{"formula": "potassium nickel oxide (K3NiO2)", "sg": "P42/mnm", "case": "(100)-oriented surface, 12.0-Å-thick slab", "xc": "r2SCAN+rVV10", "net magnetic moment [μB/atom]": 0.17}
{"formula": "Ti3Sn", "sg": "I4/mmm", "case": "(100) surface, 6.0 Å film", "xc": "r2SCAN", "work function [eV]": 4.10}
{"formula": "Ti-Cu compound TiCu4", "sg": "I4/m", "xc": "PET-OMAD-S (machine-learned potential)", "formation energy [eV/atom]": -0.09, "experiment": "TiCu4 (Pnma): formation enthalpy -27.65 kJ/mol (calorimetry)"}
{"formula": "Mg3ZnAl3Ge2", "sg": "P31m", "case": "neutral Zn-on-Al antisite, 27-atom cell, from the pure elements", "xc": "PBEsol", "formation energy [eV]": -0.07}
{"formula": "iron antimonide (Fe5Sb4)", "sg": "I4/m", "xc": "SevenNet-l3i5 (machine-learned potential)", "remark": "doubtful: it relaxed to a cell whose proportions differ from the given one's by over 8%", "shear modulus (Hill average) [GPa]": 22.67, "Young's modulus (Hill average) [GPa]": 60.74, "elastic constant C11 [GPa]": 97.31, "elastic constant C12 [GPa]": 73.98, "elastic constant C13 [GPa]": 45.79, "elastic constant C33 [GPa]": 68.67}
{"formula": "Pd-Ni compound PdNi4", "sg": "C2/m", "case": "(001)-oriented surface, 15.9-Å-thick slab", "xc": "PBEsol", "surface energy [J/m2]": 2.77}
{"formula": "B1 CdS", "case": "Pd on the Cd site, on 1 of 27 sublattice sites", "xc": "r2SCAN+D3(BJ)", "substitution energy [eV]": 1.41}
{"formula": "Ti-Rh-Pt-Au compound TiRhPtAu", "sg": "I-4m2", "case": "(100)-oriented surface, 11.9-Å-thick slab", "xc": "PBEsol", "work function [eV]": 4.66}
{"formula": "6R-TaS2", "sg": "R3m", "case": "Nb on the Ta site (site 2 of 2), on 1 of 8 sublattice sites", "xc": "rVV10", "lattice constant a [Å]": 3.385, "lattice constant c [Å]": 35.92, "mean distance from the doped site to its 6 nearest neighbours [Å]": 2.510, "change in volume per atom [%]": -0.071}
{"formula": "Bi2Se2ICl", "sg": "Pmn21", "xc": "HSE06@PBE", "calculated band gap [eV]": 2.15}
{"formula": "K4H3F", "sg": "I4/mmm", "case": "(100) surface, 5.5 Å film", "xc": "PBEsol", "surface energy [J/m2]": 0.15}
{"formula": "Ba-Mg-Cu compound Ba2MgCu2", "sg": "P4/mbm", "case": "neutral Cu vacancy, 40-atom simulation cell, with respect to the elemental phases", "xc": "r2SCAN", "remark": "doubtful: the cells may differ in a second way, such as a distortion that only some of them made, so their differences needn't come from the stated change", "formation energy [eV]": -0.35}
{"formula": "GeSiC", "sg": "I-4m2", "case": "(100)-oriented surface, 8.3-Å-thick slab", "xc": "r2SCAN", "density of states within about 0.2 eV of the Fermi level [states/eV per atom]": 0.193}
{"formula": "Ti-Co compound Ti5Co", "sg": "P63/mmc", "case": "(10-10)-oriented surface, 4.7-Å-thick slab", "xc": "BEEF-vdW", "calculated band gap [eV]": 0.00}
{"formula": "strontium bismuth oxide (SrBiO3)", "sg": "R3", "xc": "PBEsol", "shear modulus (Hill average) [GPa]": 36.69, "Young's modulus (Hill average) [GPa]": 97.32, "elastic constant C11 [GPa]": 167.6, "elastic constant C12 [GPa]": 101.6, "elastic constant C13 [GPa]": 58.59, "elastic constant C33 [GPa]": 108.2}
{"formula": "Fe-Co-Ni compound FeCo3Ni2", "sg": "P3m1", "xc": "SevenNet-0 (machine-learned potential)", "lowest optical phonon at the zone centre (negative if imaginary) [cm⁻¹]": 52.43}
{"formula": "Mn-Fe-Ni compound Mn4FeNi15", "sg": "P4/mmm", "xc": "r2SCAN", "density of states within about 0.4 eV of the Fermi level [states/eV per atom]": 0.560, "spin polarisation near the Fermi level [%]": -32.86, "largest spin moment on one atom [μB]": 3.635}
{"formula": "titanium silver sulfide (Ti3AgS6)", "sg": "R-3", "case": "(11-20)-oriented surface, 5.8-Å-thick slab", "xc": "r2SCAN+D3(BJ)-ATM", "work function [eV]": 5.00}
{"formula": "Li4SeO5", "sg": "C2/c", "case": "(001) surface, 7.8 Å film", "xc": "r2SCAN", "electron affinity [eV]": 2.19}
{"formula": "La3Ag3Ga6Al2In", "sg": "F222", "xc": "r2SCAN", "volume [Å³/atom]": 20.9}
{"formula": "Hf-Pd-Ag-Al compound HfPdAgAl", "sg": "F-43m", "case": "Sn on the Al site, on 1 of 8 sublattice sites", "xc": "PET-MAD-S 1.6 (machine-learned potential)", "substitution energy [eV]": 0.43}
{"formula": "Pb4Cd2Se5Te", "sg": "P-3m1", "case": "neutral Pb vacancy (site 2 of 2), calculated in a cell of 36 atoms", "xc": "r2SCAN", "mean outward shift of the defect site's first shell of neighbours [Å]": 0.057, "largest shift of a host atom [Å]": 0.147}
{"formula": "ordered Zr0.5Ti1.5Ge", "sg": "I4mm", "case": "(100)-oriented surface, 3.7-Å-thick slab", "xc": "r2SCAN+SOC", "density of states within about 0.2 eV of the Fermi level [states/eV per atom]": 1.288}
{"formula": "francium rubidium bromide (Fr4RbBr5)", "sg": "Immm", "case": "(010)-oriented surface, 10.9-Å-thick slab", "xc": "r2SCAN", "electron affinity [eV]": 1.31}